[r2SCAN] Cd6Te3SSe2 (Cm, #8): average nearest-neighbor distance around S (CN = 4) = 2.587 Å, average nearest-neighbor distance around Te (CN = 4) = 2.820 Å
[PBE] Mo2ZrTi2N5 (C2/m, #12): N(E) within ~0.4 eV of EF = 0.438 states/eV per atom
[WC] CdMnCl4, 2D sheet: theoretical Eg = 2.07 eV
[MACE-MPA-0 (machine-learned potential)] BaNa2S2 (P-3m1, #164), (11-20) face, slab thickness = 13.6 Å: E_surf = 0.51 J/m2
[PBE] CoPtPdNi (P4mm, #99), (110) face, slab thickness = 5.6 Å (remark: doubtful: it includes the strain energy of another functional's geometry): E_surf = 2.17 J/m2
[PBE] InGaAl2O6 (Cm) (remark: doubtful: the cell and its end members may not have kept one structure): mixing energy relative to GaAlO3 and InAlO3 in the Cm structure = -25.11 meV atom⁻¹
[r2SCAN] rhombohedral bismuth: average volume per atom = 36.7 Å³ per atom [experiment: volume = 35.38 Å³/atom (diffraction)]
[PBE+D3(BJ)] MgZn3CdO5 (Cm, #8): hole effective mass (harmonic mean over directions) = 0.491 m₀